r2SCAN+SOC predicts that Rh2SiAs (space group No. 26) has an average DOS within approximately ±0.2 eV of the Fermi level of 0.165 states/eV per atom. HSE06 gives Mg3ZnPb2S4Se2 (space group No. 1) (+1.5% equibiaxial strain in (001), other strain components zero) an average nearest-neighbor distance ⟨dNN⟩ of 2.521 Å, a minimum first-shell distance around Mg of 2.446 Å and a longest Mg bond length in the first coordination shell of 2.652 Å. PBEsol gives gadolinium stannate (Gd2Sn2O7) (space group No. 12) a ⟨d⟩ from the Sn site to its 4 NNs of 1.975 Å. r²SCAN predicts that NbCrP (space group P-62m) has an average DOS within approximately ±0.2 eV of the Fermi level of 0.656 states/eV per atom and a highest spin magnetic moment among all atomic sites of 0.000 μ_B. LDA gives C9H4Cl3IO (space group P-1) (at 3 GPa) a calculated direct band gap of 3.231 eV. r2SCAN+rVV10 gives NiWAs2 (space group No. 194) an atomic volume of 15 Å^3/atom. PBEsol0 predicts that CsKSnF6 (space group No. 149) (at the lattice parameters of CsTlSnF6) has a calculated direct band gap of 8.408 eV. HSE06 predicts that Ti2Cr2CN3 (space group No. 35) (+1% [001] uniaxial strain) has a highest spin magnetic moment among all atomic sites of 2.691 μ_B. rev-vdW-DF2 predicts that Hf3Ta2N5 (space group No. 12) (remark: doubtful: it includes the strain energy of another functional's geometry) has a heat of formation of -1.6 eV per atom. PBEsol predicts that palladium monotelluride (PdTe) (space group No. 216) has a B0 of 81 GPa. r2SCAN+D3(BJ) predicts that C10H8N2 (space group No. 14) has a length of lattice vector a of 3.866 Å, a b-axis length of 9.193 Å, a c-axis lattice parameter of 11.43 Å, a volumetric mass density of 1.278 g/cm^3, an average nearest-neighbor distance ⟨dNN⟩ of 1.163 Å and a ∠(a, c) of the conventional cell of 91.54 deg. Experimentally, it has a = 3.975, b = 9.263, c = 11.591 Å (100 K, diffraction, on the paper's own axes). MACE-MPA-0 (machine-learned potential) predicts that Sc3AsOS2 (space group No. 12) has a heat of formation of -2.0 eV per atom. PET-OMat-S (machine-learned potential) gives Au4CuIn5 (space group No. 156) (remark: without LO-TO splitting) a highest phonon wavenumber at q = 0 (without LO–TO splitting) of 179 cm⁻¹. LDA predicts that AlBN2 (space group Aem2) has an electron effective mass m* of 0.53 mₑ. SOGGA gives Ca5Au4Mg (space group No. 123) (-2.4% [001] uniaxial strain) a calculated band gap Eg of 0.0 eV. r²SCAN predicts that Mn2Co3Pt4Ni3 (space group No. 10) has a magnetic moment of 1.4 Bohr magnetons per atom.